First-principles data

formula  symmetry  case  functional  remark  result  lab value
tetragonal AgPt2Zn  P4/mmm, no. 123  -3% (001) biaxial strain, out-of-plane dimension fixed  DFT-PBEsol  -  min. optical phonon freq. at Γ (imag. as negative) 115.0 cm^-1  -
orthorhombic CrO4V  Cmcm, no. 63  -  DFT-PBEsol  -  calculated bandgap energy 0.37 eV  band gap 2.62 eV (orthorhombic CrO4V-type (phase III), powder, 300 K, optical absorption)
hexagonal BiMn  P63/mmc, no. 194  -  revTPSS  -  average DOS within approximately ±0.2 eV of the Fermi level 0.472 states/eV per atom; mean Fermi velocity ⟨v_F⟩ 5.717 10⁵ m/s; spin polarization near E_F 3.95 %; maximum spin magnetic moment on a single atom 3.395 Bohr magnetons  ordered moment 3.9 μB (for Mn, at 5 K, by neutron diffraction, on a single crystal)
hexagonal BN  P-6m2, no. 187  (0001) biaxial strain, ε = -0.8%  r2SCAN+rVV10  without LO-TO splitting  ω_max(Γ) 1412 cm^-1  unstrained BN (hexagonal, AA' stacking, P63/mmc): highest zone-centre phonon 1366 cm⁻¹ (Raman spectroscopy)
cubic perovskite BaO3Ti  -  +1% [110] uniaxial strain, lateral dimensions fixed  PET-OMAD-S (machine-learned potential)  -  energy relative to the unstrained structure 1.250 meV per atom; stress along the uniaxial loading direction (positive for tension) 3.143 GPa  -
tetragonal SiTa2  I4/mcm, no. 140  (100) biaxial strain, ε = +1%  MACE-MPA-0 (machine-learned potential)  -  energy relative to the unstrained structure 3.474 meV per atom; mean in-plane stress σ_∥ (positive = tensile) 3.419 GPa  -
rhombohedral Cl2Zn  R-3m, no. 166  -  rVV10  -  min. optical phonon freq. at Γ (imag. as negative) 113.9 cm^-1  -
cubic AgAu2Ni  F-43m, no. 216  -  DFT-PBE  -  min. optical phonon freq. at Γ (imag. as negative) 104.0 cm^-1  -